* cadmium cyanamide (CdCN<sub>2</sub>) (R-3m, #166): DSH computed band gap 4.3 eV
* magnesium tin nitride (MgSnN<sub>2</sub>) (I-42d, #122): DSH computed band gap 2.5 eV [experiment: MgSnN2 (alloy, Fm-3m): band gap 2.3 eV]
* AgAlSiSe4 (I-4), +2% uniaxial strain along [001], other dimensions held: HISS computed band gap 3.3 eV
* MoAl<sub>4</sub> (R-3m, #166): HSE06 computed band gap 0.0 eV